Crystal; Symmetry; System; Method; Remark; top zone-centre optical mode [1/cm]; experimental value
La4MnOS6; P63mc; -; PBE; "not the ground state; without LO-TO splitting"; 361; -
ordered Mg0.5Zn0.5O; P-3m1, #164; +1.2% uniaxial deformation along [11-20]; rigid-ion Morse (force field); without LO-TO splitting; 715; -
Sn2GeSiO8; Cmm2, #35; (010) biaxial strain, ε = -1.5%; MACE-MPA-0 (machine-learned potential); without LO-TO splitting; 844; -
Ir2NbMoO8; Pm; -; PET-OMat-S (machine-learned potential); without LO-TO splitting; 736; -
Cr3CN2; Immm, #71; -; PET-OMat-S (machine-learned potential); without LO-TO splitting; 622; -
GaSb; P4/mmm, #123; under an applied pressure of 3 GPa; PET-OMAD-S (machine-learned potential); without LO-TO splitting; 135; GaSb (zinc blende, F-43m) at ambient pressure: highest zone-centre phonon = 225.6 cm⁻¹ (Raman scattering)
gray tin (Sn); -; +1.6% uniaxial deformation along [001]; PET-OMAD-S (machine-learned potential); without LO-TO splitting; 182; Sn (diamond cubic (alpha-Sn), Fd-3m): highest zone-centre phonon = 198 cm⁻¹ (film, 300 K, Raman spectroscopy)
CdHgSeTe; R3m, #160; under an applied pressure of 1 GPa; CHGNet 0.3.0 (machine-learned potential); without LO-TO splitting; 142; -
beta-Si3N4; P63/m; at 8 GPa; non-SCC DFTB (tight binding); without LO-TO splitting; 1217; Si3N4 (beta, P63/m) at ambient pressure: highest zone-centre phonon = 1045 cm⁻¹ (ceramic, 300 K, micro-Raman)
SrCN2; R-3m, #166; keeping the CaCN2 lattice; r2SCAN; without LO-TO splitting; 2196; -
TiAs; Fm-3m, #225; (001) plane strained biaxially by -4.5%, remaining dimensions unchanged; PBE; without LO-TO splitting; 342; -
Sr2ZnN2; I4/mmm; +2% biaxial strain in the (100) plane; PBEsol; without LO-TO splitting; 631; -
ordered Ta0.5Nb0.5P; P-6m2, #187; under an applied pressure of 8 GPa; r2SCAN; without LO-TO splitting; 421; -
ordered Si0.5Ge0.5; P3m1, #156; (0001) plane strained biaxially by +3%, remaining dimensions unchanged; GFN1-xTB (tight binding); without LO-TO splitting; 374; Si0.5Ge0.5 (diamond-type random alloy, Fd-3m): highest zone-centre phonon = 490 cm⁻¹ (film, 300 K, Raman scattering)
NbIrCo2; P4/mmm, #123; -; PBEsol; without LO-TO splitting; 241; -
TiGeO4; F-43m, #216; -; PBEsol; without LO-TO splitting; 1034; -
Fe9PtSn2; Cmmm; -; MACE-MPA-0 (machine-learned potential); without LO-TO splitting; 225; -
Ni4N; Pm-3m; -; PBE; without LO-TO splitting; 527; -
TaV3C4; P-6m2; -; MACE-MPA-0 (machine-learned potential); without LO-TO splitting; 638; -
Cu2PbGeS4; I-4, #82; (001) plane strained biaxially by +2.4%, remaining dimensions unchanged; PBEsol; without LO-TO splitting; 319; -
ordered Zr0.5Ti0.5N; P4/mmm, #123; +1% uniaxial deformation along [001]; optB88-vdW; without LO-TO splitting; 561; -
VH2; Fm-3m, #225; keeping the TiH2 lattice; CHGNet 0.3.0 (machine-learned potential); without LO-TO splitting; 460; -
hexagonal BaTiO3; P63/mmc, #194; -2% uniaxial deformation along [1-100]; rigid-ion Morse (force field); without LO-TO splitting; 831; unstrained BaTiO3 (P4mm): highest zone-centre phonon = 519 cm⁻¹ (polycrystal, Raman)
CuAu-ordered GaSb0.5As0.5; -; (110) plane strained biaxially by +1.6%, remaining dimensions unchanged; PBE; without LO-TO splitting; 223; -
Cr3InN4; Pm-3m, #221; -; PBE; "not the ground state; without LO-TO splitting"; 637; -
tetragonal CsAuCl3 perovskite; -; +0.8% uniaxial deformation along [001]; PBEsol; without LO-TO splitting; 332; -
paraelectric LiTaO3; -; -1.5% uniaxial deformation along [1-100]; PBEsol; without LO-TO splitting; 908; -
La3Ge2N3O4; Immm, #71; -; PET-OMAD-S (machine-learned potential); without LO-TO splitting; 817; -
ThIr2Si2; P4/nmm; +3% biaxial strain in the (001) plane, other dimensions held; SevenNet-0 (machine-learned potential); without LO-TO splitting; 334; -
Hf2IrNi; P4/mmm, #123; -; MACE-MPA-0 (machine-learned potential); without LO-TO splitting; 151; -
TiSe; P63/mmc; -2.4% biaxial strain in the (0001) plane; PBEsol; without LO-TO splitting; 282; -
Tl2AuInCl6; P-3m1, #164; -; MACE-MPA-0 (machine-learned potential); without LO-TO splitting; 247; -